| Crystal | Symmetry | Method | Remark | Result | experiment |
|---|---|---|---|---|---|
| VPO4·2H2O | P21/c, monoclinic | r²SCAN+U | the magnetic order is undecided | largest atom-resolved magnetic moment 1.55 μ_B; spontaneous magnetization 0.21 T | - |
| NbC8 | P6/mmm, hexagonal | DFT (r2SCAN) | - | largest atom-resolved magnetic moment 1.15 μ_B; spontaneous magnetization 0.26 T; magnitude of the spin polarisation of the Fermi-level density of states 8 %; energy of the lowest non-ferromagnetic order relative to the ferromagnetic state 12 meV per magnetic atom | - |
| Mn3Nb2Te | C2, monoclinic | DFT (r2SCAN) | - | largest atom-resolved magnetic moment 3.14 μ_B; spontaneous magnetization 0.00 T; magnitude of the spin polarisation of the Fermi-level density of states 0.00 %; energy of the lowest non-ferromagnetic order relative to the ferromagnetic state -98 meV per magnetic atom | - |
| TaFe3C | P4/mmm | DFT (r2SCAN) | - | largest atom-resolved magnetic moment 2.85 μ_B; spontaneous magnetization 1.47 T; magnitude of the spin polarisation of the Fermi-level density of states 24 %; energy of the lowest non-ferromagnetic order relative to the ferromagnetic state 45.6 meV per magnetic atom | - |
| VLiO2 | I41/amd, tetragonal | r²SCAN+U | - | largest atom-resolved magnetic moment 1.47 μ_B; spontaneous magnetization 0.00 T; energy of the lowest non-ferromagnetic order relative to the ferromagnetic state -42 meV per magnetic atom | - |
| CoNiIr2 | I-4m2 | DFT (r2SCAN) | - | largest atom-resolved magnetic moment 1.89 μ_B; spontaneous magnetization 0.00 T; magnitude of the spin polarisation of the Fermi-level density of states 0.00 %; energy of the lowest non-ferromagnetic order relative to the ferromagnetic state -65 meV per magnetic atom | - |
| NbInBiTe5 | P3, trigonal | r²SCAN+rVV10 | the magnetic order is undecided | largest atom-resolved magnetic moment 0.26 μ_B; spontaneous magnetization 0.01 T; magnitude of the spin polarisation of the Fermi-level density of states 2 %; energy of the lowest non-ferromagnetic order relative to the ferromagnetic state 0.0 meV per magnetic atom | - |
| AlFeIr2 | Fm-3m, cubic | DFT (r2SCAN) | - | largest atom-resolved magnetic moment 3.42 μ_B; spontaneous magnetization 0.98 T; magnitude of the spin polarisation of the Fermi-level density of states 72 %; energy of the lowest non-ferromagnetic order relative to the ferromagnetic state 91 meV per magnetic atom | - |
| CoMn2S3 | Cm | r²SCAN+rVV10 | - | largest atom-resolved magnetic moment 4.04 μ_B; spontaneous magnetization 0.00 T | - |
| Y2Si2B | Amm2, orthorhombic | DFT (r2SCAN) | the magnetic order is undecided | largest atom-resolved magnetic moment 0.08 μ_B; spontaneous magnetization 0.03 T; magnitude of the spin polarisation of the Fermi-level density of states 26 %; energy of the lowest non-ferromagnetic order relative to the ferromagnetic state 4 meV per magnetic atom | - |
| Co2Mn3Ge3 | P63/mcm, hexagonal | DFT (r2SCAN) | - | largest atom-resolved magnetic moment 3.45 μ_B; spontaneous magnetization 1.22 T; magnitude of the spin polarisation of the Fermi-level density of states 19 %; energy of the lowest non-ferromagnetic order relative to the ferromagnetic state 65 meV per magnetic atom | - |
| Pd2NiF6 | P42/mnm, tetragonal | r²SCAN+U | - | largest atom-resolved magnetic moment 1.72 μ_B; spontaneous magnetization 0.00 T; energy of the lowest non-ferromagnetic order relative to the ferromagnetic state -62 meV per magnetic atom | - |
| Mo2LiO4 | Cc, monoclinic | r²SCAN+U | - | largest atom-resolved magnetic moment 1.68 μ_B; spontaneous magnetization 0.00 T; energy of the lowest non-ferromagnetic order relative to the ferromagnetic state -104 meV per magnetic atom | - |
| V2Ba3O7 | I4/mmm, tetragonal | r²SCAN+U | - | largest atom-resolved magnetic moment 0.76 μ_B; spontaneous magnetization 0.00 T; energy of the lowest non-ferromagnetic order relative to the ferromagnetic state -51 meV per magnetic atom | - |
| Bi2FeW | P3m1, trigonal | r²SCAN+rVV10 | the magnetic order is undecided | largest atom-resolved magnetic moment 2.98 μ_B; spontaneous magnetization 0.32 T; magnitude of the spin polarisation of the Fermi-level density of states 27 %; energy of the lowest non-ferromagnetic order relative to the ferromagnetic state 0.0 meV per magnetic atom | - |
| NbAuMnS4 | P4/nmm, tetragonal | r²SCAN+rVV10 | - | largest atom-resolved magnetic moment 3.71 μ_B; spontaneous magnetization 0.01 T; magnitude of the spin polarisation of the Fermi-level density of states 8 %; energy of the lowest non-ferromagnetic order relative to the ferromagnetic state -28 meV per magnetic atom | - |
| Pb2FeSb | C2/m, monoclinic | r²SCAN+rVV10 | the magnetic order is undecided | largest atom-resolved magnetic moment 2.95 μ_B; spontaneous magnetization 0.29 T; magnitude of the spin polarisation of the Fermi-level density of states 22 % | - |
| RuTiSrKO6 | F-43m, cubic | r²SCAN+U | - | largest atom-resolved magnetic moment 1.42 μ_B; spontaneous magnetization 0.00 T; magnitude of the spin polarisation of the Fermi-level density of states 0.00 %; energy of the lowest non-ferromagnetic order relative to the ferromagnetic state -134.1 meV per magnetic atom | - |
| CrAlScFeTe6 | Cm, monoclinic | r²SCAN+rVV10 | - | largest atom-resolved magnetic moment 3.38 μ_B; spontaneous magnetization 0.12 T; energy of the lowest non-ferromagnetic order relative to the ferromagnetic state -107 meV per magnetic atom | - |
| Sc2Ge | Pmma, orthorhombic | DFT (r2SCAN) | the magnetic order is undecided | largest atom-resolved magnetic moment 0.25 μ_B; spontaneous magnetization 0.02 T; magnitude of the spin polarisation of the Fermi-level density of states 4 %; energy of the lowest non-ferromagnetic order relative to the ferromagnetic state 1 meV per magnetic atom | - |
| CoBaO2 | P3121, trigonal | r²SCAN+U | - | largest atom-resolved magnetic moment 2.38 μ_B; spontaneous magnetization 0.00 T; energy of the lowest non-ferromagnetic order relative to the ferromagnetic state -74 meV per magnetic atom | - |
| CoCsO2 | C2/c, monoclinic | r²SCAN+U | - | largest atom-resolved magnetic moment 2.71 μ_B; spontaneous magnetization 0.20 T; energy of the lowest non-ferromagnetic order relative to the ferromagnetic state -245 meV per magnetic atom | CoCsO2 (Cmce): ordered moment 2.628 μB (for Co, 300 K, neutron powder diffraction) |
| RuInSrO5 | P21/c, monoclinic | DFT (r2SCAN) | - | largest atom-resolved magnetic moment 1.40 μ_B; spontaneous magnetization 0.00 T; energy of the lowest non-ferromagnetic order relative to the ferromagnetic state -102 meV per magnetic atom | - |
| YWO4 | P2/c | r²SCAN+U | - | largest atom-resolved magnetic moment 0.39 μ_B; spontaneous magnetization 0.00 T; energy of the lowest non-ferromagnetic order relative to the ferromagnetic state -4.7 meV per magnetic atom | - |
| BiAg2XeF11 | C2/c, monoclinic | r²SCAN+rVV10 | - | largest atom-resolved magnetic moment 0.38 μ_B; spontaneous magnetization 0.00 T | - |
| Fe2BiAsO6 | Cmc21, orthorhombic | r²SCAN+U | - | largest atom-resolved magnetic moment 3.83 μ_B; spontaneous magnetization 0.00 T; energy of the lowest non-ferromagnetic order relative to the ferromagnetic state -173 meV per magnetic atom | - |
| TcMoBr7 | C2/m, monoclinic | r²SCAN+rVV10 | - | largest atom-resolved magnetic moment 2.10 μ_B; spontaneous magnetization 0.00 T; energy of the lowest non-ferromagnetic order relative to the ferromagnetic state -26 meV per magnetic atom | - |
| HfCoYN3 | Pnma, orthorhombic | DFT (r2SCAN) | the magnetic order is undecided | largest atom-resolved magnetic moment 0.93 μ_B; spontaneous magnetization 0.00 T; magnitude of the spin polarisation of the Fermi-level density of states 0.00 %; energy of the lowest non-ferromagnetic order relative to the ferromagnetic state 0.0 meV per magnetic atom | - |
| RhV | Pm-3m, cubic | r²SCAN+rVV10 | - | largest atom-resolved magnetic moment 1.49 μ_B; spontaneous magnetization 0.83 T; magnitude of the spin polarisation of the Fermi-level density of states 76 %; energy of the lowest non-ferromagnetic order relative to the ferromagnetic state 15 meV per magnetic atom | - |
| Zr7B3 | Cmcm, orthorhombic | DFT (r2SCAN) | the magnetic order is undecided | largest atom-resolved magnetic moment 0.10 μ_B; spontaneous magnetization 0.03 T; magnitude of the spin polarisation of the Fermi-level density of states 7 % | - |
| MgZn4VO6 | C2/m | r²SCAN+U | the magnetic order is undecided | largest atom-resolved magnetic moment 2.27 μ_B; spontaneous magnetization 0.00 T; energy of the lowest non-ferromagnetic order relative to the ferromagnetic state -1 meV per magnetic atom | - |
| Mg2IrO4 | Imma | DFT (r2SCAN) | - | largest atom-resolved magnetic moment 0.45 μ_B; spontaneous magnetization 0.00 T; energy of the lowest non-ferromagnetic order relative to the ferromagnetic state -10.1 meV per magnetic atom | - |